CdSiSb$_2$ (space group P4/mmm); PBEsol; V/N: 22.7 Å³ per atom
ordered GaTe$_{0.5}$Se$_{0.5}$, two-dimensional (2D) nanosheet, +1% uniaxial strain along a shortest lattice vector; PBE; mean nearest-neighbour distance: 2.537 angstrom; thickness d from the bottommost to the topmost atom: 4.897 angstrom; distance from selenium to the closest atom in its first coordination shell: 2.545 angstrom; longest Se bond length in the first coordination shell: 2.558 angstrom; in-plane transverse strain: -0.221 %
sodium palladium carbide (Na$_2$PdC$_2$) (space group P$\bar{3}$m1); HSE06@PBE; calculated minimum direct band gap: 1.740 eV [experiment: smallest direct gap = 2.09 eV (powder, diffuse reflectance)]
hafnium niobium chromium nitride (Hf$_2$Nb$_2$CrN$_5$) (space group R3m), -4.5% biaxial strain in the (0001) plane, other dimensions held; PBEsol; magnetic moment: 0.19 μ_B/atom
Sc4HgPb (space group P-6m2); SevenNet-0 (machine-learned potential); VRH shear modulus G: 10.54 GPa; VRH Young's modulus: 30.09 GPa; single-crystal elastic constant C11: 88.98 GPa; single-crystal elastic constant C12: 77.23 GPa; single-crystal elastic constant C13: 45.97 GPa; single-crystal elastic constant C33: 108.4 GPa
GeSi$_2$N$_4$ (space group Imma), +2.4% uniaxial strain along [100]; revPBE; calculated VBM–CBM gap: 1.90 eV
ordered ZnS$_{0.5}$Te$_{0.5}$ (space group P3m1); PBEsol; V/N: 23.4 Å³ per atom
CaPb$_2$PSb (space group P3m1); PBE (remark: without LO-TO splitting); maximum zone-center phonon frequency (no LO-TO splitting): 230 cm^-1
intermetallic CaZrAg$_2$Pb$_2$ (space group P$\bar{6}$2m), at 2 GPa; PBE; length of lattice vector a: 7.282 angstrom; unit-cell parameter c: 9.256 angstrom; D$_{calc}$: 8.923 g/cm3; mean nearest-neighbour distance: 2.935 angstrom
silver iron fluoride (AgFeF$_4$) (space group Cmmm), -1.5% uniaxial strain along [100]; HSE03; maximum local spin moment: 4.312 μ_B
scandium chromium hydride (ScCrH$_2$) (space group Pmmm), -1% uniaxial strain along [001]; PBE; magnetic moment: 0.54 μ_B/atom
aluminum indium oxide (AlInO$_3$) (space group R3c), +1.6% biaxial strain in the (0001) plane, other dimensions held; PBEsol (remark: doubtful); directional harmonic mean hole mass ⟨1/m$_h$*⟩⁻¹: 3.436 m0